{"formula": "As5Ni6SiTiZr5", "sg": "P21/m", "xc": "r2SCAN meta-GGA", "formation energy [eV/atom]": -0.9}
{"formula": "Ge7Si", "sg": "P-43m", "xc": "r2SCAN meta-GGA", "formation energy [eV/atom]": 0.0}
{"formula": "Ca2Pd2Sb", "sg": "Immm", "case": "pH: 7", "xc": "a Pourbaix diagram (r²SCAN, with tabulated energies of ions and oxides)", "driving force to decompose in water at pH 7 and 0 V [eV per atom]": 1.45, "share of its atoms other than O and H that dissolve or leave as gas at pH 7 and 0 V [%]": 40, "volume of the solids with oxygen that it turns into at pH 7 and 0 V, over its own": 0.0}
{"formula": "BaGeN2", "sg": "I-42d", "case": "(110) face", "xc": "r²SCAN+rVV10", "surface energy [J/m2]": 1.1}
{"formula": "InBr", "sg": "Cmcm", "case": "(010) surface", "xc": "r²SCAN+rVV10", "semilocal ionisation energy [eV]": 4.30, "semilocal electron affinity [eV]": 3.30}
{"formula": "PdPtSe2", "sg": "P42/m", "xc": "r²SCAN+rVV10", "remark": "without spin-orbit coupling", "calculated band gap [eV]": 0.0}
{"formula": "α-O3PbTe", "xc": "HSE06 hybrid DFT", "calculated least direct gap [eV]": 4.29, "calculated band gap with spin-orbit coupling [eV]": 4.08}
{"formula": "SmAlO3", "sg": "R-3c", "xc": "r2SCAN meta-GGA", "volume [Å³/atom]": 10, "experiment": "SmAlO3 (Pnma): volume = 10.46 Å³/atom (diffraction)"}
{"formula": "Be8BiPbSi8Zr9", "sg": "P3m1", "xc": "r2SCAN meta-GGA", "density [g/cm³]": 5.88, "energy above competing phases [meV/atom]": 27, "cohesive energy [eV/atom]": 5.30, "states at Fermi level [per eV per atom]": 0.22}
{"formula": "HLi23N8", "sg": "Pmn21", "xc": "HSE06 hybrid DFT", "density [g/cm³]": 1.68, "energy above competing phases [meV/atom]": 13}
{"formula": "CoPrSi", "sg": "P4/nmm", "xc": "r2SCAN meta-GGA", "bulk modulus [GPa]": 60}
{"formula": "Cd7GdHg7LiSe8Te8", "sg": "P1", "xc": "r²SCAN+rVV10", "volume [Å³/atom]": 31}
{"formula": "Be8Cu4HPt4", "sg": "P4/mmm", "case": "ISPIN = 1", "xc": "r2SCAN meta-GGA", "volume [Å³/atom]": 10}
{"formula": "In3Rh5", "sg": "Cmmm", "case": "(001) face", "xc": "RPA, on RPBE's structures", "adsorption energy of CO in the RPA [eV]": -1.49}
{"formula": "Se3Zr", "sg": "P21/m", "xc": "r²SCAN+rVV10", "density [g/cm³]": 5.64, "energy above competing phases [meV/atom]": -61, "cohesive energy [eV/atom]": 4.75}
{"formula": "AgPt", "sg": "P-6m2", "xc": "r2SCAN meta-GGA", "volume [Å³/atom]": 16}